Computed values

SrTiO3 (Amm2) by MACE-MPA-0 (machine-learned potential) => average volume per atom 12.4 Å³/atom [measured: SrTiO3 (Pm-3m): volume 11.91 Å³/atom (diffraction)]
Rb4AgInH8 (Cmmm) by PET-OMAD-S (machine-learned potential) => average volume per atom 21.9 Å³/atom